Computed values

2H-silver aluminium oxide by r2SCAN+D3(BJ) → average volume per atom 10.9 A^3/atom [observed: volume 11.09 Å³/atom (diffraction)]
tetragonal LaY4Au (P4/mmm) by HSE06 hybrid DFT (remark: doubtful: it relaxed to a cell whose proportions differ from the given one's by over 8%) → average volume per atom 31.5 A^3/atom
L10 iron platinum (P4/mmm) by DFT (PBEsol) → average volume per atom 13.4 A^3/atom [observed: volume 13.80 Å³/atom (diffraction)]
Ta4Nb (R-3m) by r2SCAN+rVV10 → average volume per atom 17.9 A^3/atom
monoclinic ScSO (Cm) by r2SCAN meta-GGA → average volume per atom 15.5 A^3/atom
GaAl2As3 (Imm2), at 3 GPa by PET-OMat-S (machine-learned potential) → average volume per atom 22.7 A^3/atom
monoclinic MgPd2Au (C2/m) by r2SCAN+D3(BJ) → average volume per atom 15.5 A^3/atom
Hf2PtSe3Te3 (Cm) by rVV10 → average volume per atom 27.5 A^3/atom
tetragonal TaGeP (P4/nmm) by DFT (PBEsol) → average volume per atom 15.6 A^3/atom
PdIn2 (I4/mcm), -0.8% biaxial strain in the (100) plane by DFT (PBEsol) → average volume per atom 19.9 A^3/atom
BaTe3 (Cmcm) by DFT-LDA → average volume per atom 36.7 A^3/atom
tetragonal Li6S2Se (I4/mmm), -1.5% biaxial strain in the (001) plane by DFT (PBEsol) → average volume per atom 15.5 A^3/atom